DFT results

Task: estimate the DFT (PBEsol) result for Cs<sub>2</sub>AgGeBr<sub>5</sub>Cl (I4mm).
Answer: volume 30 Å³/atom

Task: estimate the DFT (r2SCAN) result for SrCaRh<sub>2</sub>O<sub>6</sub> (C2/m).
Answer: density of states within about 0.4 eV of the Fermi level 0.301 states/eV per atom, spin polarisation near the Fermi level -63.11 %, shear modulus (Hill average) 83.33 GPa, Young's modulus (Hill average) 214.7 GPa, largest spin moment on one atom 0.542 μB and Poisson's ratio (Hill average) 0.288

Q: What does PBEsol+DMFT give for MnB (manganese monoboride) (I4<sub>1</sub>/amd)?
A: The largest lasting moment of a d shell in the paramagnet is 1.318 μB, the largest instantaneous moment of a d shell is 2.271 μB and the mass enhancement of the quasiparticles is 3.154.

Q: What does DFT (PBEsol) give for TiCo<sub>4</sub>Pt (F-43m)?
A: The elastic constant C44 is 93.56 GPa, the largest spin moment on one atom is 1.476 μB, the Poisson's ratio (Hill average) is 0.328, the longitudinal speed of sound in a polycrystal is 5.593 km/s, the transverse speed of sound in a polycrystal is 2.832 km/s and the elastic Debye temperature is 413.8 K.

Task: estimate the DFT (LDA) result for SnMo<sub>2</sub>S<sub>4</sub>Te<sub>2</sub> (Cm).
Answer: density of states within about 0.2 eV of the Fermi level 0.216 states/eV per atom

Task: estimate the PBEsol+D3 result for Ba3OS2 (P-3m1) (P3m1 order with 17% unlike pairs) (remark: doubtful: it includes the strain energy of another functional's geometry).
Answer: energy relative to the P-3m1 order with 33% unlike pairs -1.130 meV/atom

Q: What does HSE06+D3(BJ) give for HfSn<sub>2</sub>Se<sub>3</sub>S<sub>3</sub> (R3)?
A: The calculated band gap is 1.1 eV.

Task: estimate the vdW-DF3-opt1 result for Ta<sub>2</sub>GaC (R-3m).
Answer: density of states within about 0.2 eV of the Fermi level 0.442 states/eV per atom and mean Fermi velocity 5.173 10⁵ m/s

Q: What does BLYP give for Ni<sub>3</sub>Au<sub>2</sub>AgPb<sub>2</sub> (Amm2) (remark: doubtful: the average over energy may be far from the value at the Fermi level itself, and can even change the other way)?
A: The density of states within about 0.2 eV of the Fermi level is 0.585 states/eV per atom.

Task: estimate the DFT (r2SCAN) result for TaCrPt<sub>6</sub> (P-6m2).
Answer: elastic Debye temperature 288.3 K

Q: What does DFT (PBEsol) give for Cs<sub>4</sub>Ge<sub>2</sub>Cl<sub>4</sub>IBr<sub>3</sub> (Amm2)?
A: The hole mass (harmonic mean over directions) is 0.238 m_e and the median energy of the optical transitions is 5.373 eV.

Task: estimate the r2SCAN+rVV10 result for Ba<sub>2</sub>Li<sub>2</sub>HfS<sub>5</sub> (C2/m).
Answer: formation energy -2.1 eV/atom

Task: estimate the AM05 result for Pd<sub>9</sub>AuSn<sub>2</sub> (P-3m1) (remark: doubtful: it includes the strain energy of another functional's geometry).
Answer: formation energy -0.3 eV/atom

Task: estimate the DFT (PBEsol) result for LiNiC<sub>2</sub>O<sub>6</sub> (R-3) (remark: doubtful: two programs disagree under PBEsol).
Answer: largest spin moment on one atom 0.850 μB

Q: What does MACE-MPA-0 (machine-learned potential) give for ScLaRu2O6 (C2/m)?
A: The bulk modulus is 173 GPa.

Q: What does r2SCAN+rVV10 give for PtZrSnSe6 (P312)?
A: The volume is 26 Å³/atom.

Q: What does PET-OMat-S (machine-learned potential) give for Na<sub>2</sub>LiVH<sub>6</sub> (Fm-3m)?
A: The shear modulus (Hill average) is 23.79 GPa, the Young's modulus (Hill average) is 58.21 GPa, the elastic constant C11 is 61.74 GPa, the elastic constant C12 is 21.73 GPa, the elastic constant C44 is 26.71 GPa and the Poisson's ratio (Hill average) is 0.223.

Q: What does DFT (r2SCAN) give for Sc5Pt4Li (P4/mmm) (-0.8% biaxial strain in the (001) plane) (remark: doubtful)?
A: The energy relative to the unstrained cell is 1.915 meV/atom.

Task: estimate the vdW-DF3-opt2 result for Zr<sub>2</sub>TiPt<sub>4</sub>Si<sub>4</sub> (Immm) (uniaxial strain ε = +2.4% along [010]).
Answer: calculated band gap 0.0 eV

Q: What does hybrid DFT (HSE06) give for MgB<sub>2</sub>Te<sub>4</sub> (I4/m)?
A: The calculated band gap is 0.5 eV.

Task: estimate the DFT (LDA) result for C<sub>6</sub>H<sub>5</sub>NO<sub>2</sub> (P-1) (pressure: 1 GPa).
Answer: calculated band gap 3.2 eV

Q: What does DFT (r2SCAN) give for KGaPbS<sub>4</sub> (I-4) (at the lattice parameters of KGaSnS<sub>4</sub>)?
A: The calculated band gap is 2.2 eV.

Q: What does WC give for Fe3In (Fm-3m)?
A: The density of states within about 0.2 eV of the Fermi level is 1.094 states/eV per atom, the mean Fermi velocity is 2.542 10⁵ m/s, the spin polarisation near the Fermi level is -56.10 % and the largest spin moment on one atom is 2.452 μB.

Q: What does DFT (r2SCAN) give for PbZn<sub>4</sub>Se<sub>5</sub> (I-4m2)?
A: The calculated band gap is 1.3 eV.

Q: What does r2SCAN+D3(BJ) give for Bi2TeI (R-3m) (-1.6% biaxial strain in the (0001) plane)?
A: The strain normal to the (0001) plane is 2.000 %.

Q: What does rVV10 give for C<sub>6</sub>H<sub>22</sub>Br<sub>4</sub>N<sub>2</sub>Sn (P-1)?
A: The lowest optical phonon at the zone centre (negative if imaginary) is 36.27 cm⁻¹.

Task: estimate the sX-LDA result for Na<sub>2</sub>H<sub>2</sub>Te (C2/c).
Answer: calculated smallest direct gap 3.179 eV

Task: estimate the DFT (r2SCAN) result for Li2NiPbO4 (P2/m).
Answer: magnetic moment 0.2 μB/atom

Q: What does DFT (PBEsol) give for NiB2O4 (C2/c) (spins 90° spiral)?
A: The magnetic moment is 0.0 μB/atom.

Task: estimate the HSEsol result for ZrVS<sub>2</sub>Se<sub>2</sub> (P-6m2) (at the lattice parameters of MoVS<sub>2</sub>Se<sub>2</sub>).
Answer: magnetic moment 0.2 μB/atom

Q: What does MACE-MPA-0+D3(BJ) (machine-learned potential) give for CO<sub>2</sub> (carbon dioxide) (P4<sub>2</sub>/mnm) (remark: doubtful: it relaxed to a cell whose proportions differ from the given one's by over 8%)?
A: The bulk modulus is 8 GPa.
In the lab, CO2 (Pa-3) shows a bulk modulus of 8 GPa (from measured speeds of sound).

Task: estimate the DFT (PBEsol) result for CaMgCu<sub>4</sub>O<sub>6</sub> (Pmm2).
Answer: volume 11 Å³/atom